r²SCAN+rVV10 run on AgRbB₂Se₄ (space group P2/m, No. 10) finished: theoretical band gap = 1.83 eV
r²SCAN+rVV10 run on Rb2PtS5 (space group P21/m) finished: theoretical band gap = 0.89 eV
hybrid DFT (HSE06) run on SrGe₂O₅ (space group Pbam, No. 55) finished: theoretical band gap = 4.22 eV
hybrid DFT (HSE06) run on orthorhombic indium(II) sulfide (space group Pnnm, No. 58) finished: theoretical band gap = 1.80 eV [measured: band gap 1.9 eV (single crystal, 300 K, optical measurements)]
DFT (r2SCAN) run on Pt₃Ni₂Sr (space group P6/mmm, No. 191) finished: theoretical band gap = 0.00 eV
DFT (r2SCAN) run on U₄Lu₂O₁₃ (space group C2/m, No. 12) finished: theoretical band gap = 0.69 eV
DFT (PBE) run on KBaNb2O6 (space group P4/mmm) finished: theoretical band gap = 0.00 eV
hybrid DFT (HSE06) run on GaRbH₂ (space group Pnma, No. 62) finished: theoretical band gap = 1.78 eV
hybrid DFT (HSE06) run on TiIrP (space group P-62m) finished: theoretical band gap = 0.00 eV
DFT (r2SCAN) run on gadolinium ditelluride (space group P4/nmm, No. 129) finished: theoretical band gap = 0.00 eV
r²SCAN+U run on Ra2MnCl6 (space group P-3) finished: theoretical band gap = 4.69 eV
r²SCAN0 run on YP3O9 (space group Cc) finished: theoretical band gap = 8.85 eV
DFT (r2SCAN) run on Mn₂Zr₇Te₂ (space group Imm2, No. 44) finished: theoretical band gap = 0.00 eV
hybrid DFT (HSE06) run on BaBiO(BO3) (space group C2/m) finished: theoretical band gap = 4.69 eV
DD-r²SCANH with spin-orbit coupling run on TiCs₂I₄Cl₂ (space group I4/mmm, No. 139) finished: theoretical band gap = 2.36 eV
DD-r²SCANH with spin-orbit coupling run on BiLuF₆ (space group Pmn2₁, No. 31) finished: theoretical band gap = 7.54 eV
DD-r²SCANH with spin-orbit coupling run on vacancy-ordered double perovskite caesium hafnium chloride finished: theoretical band gap = 7.48 eV [measured: optical gap 5.6 eV (powder, photoluminescence excitation maximum of the intrinsic 375 nm emission)]
hybrid DFT (HSE06) run on aluminium thiophosphate (space group I-4, No. 82) finished: theoretical band gap = 3.37 eV
hybrid DFT (HSE06) run on SbAsO₃ (space group P2₁/c, No. 14) finished: theoretical band gap = 4.36 eV
hybrid DFT (HSE06) run on HfLu₂CaO₆ (space group R3, No. 146) finished: theoretical band gap = 6.27 eV
hybrid DFT (HSE06) run on cadmium pyrosulfate (space group C2, No. 5) finished: theoretical band gap = 6.11 eV
HSEsol run on KCs₂Sb₃ (space group C2, No. 5) finished: theoretical band gap = 1.42 eV
DFT (PBE) run on TaNiTe (space group P2₁/m, No. 11) finished: theoretical band gap = 0.00 eV
DFT (r2SCAN) run on tricalcium tellurate (space group P2₁/c, No. 14) finished: theoretical band gap = 4.35 eV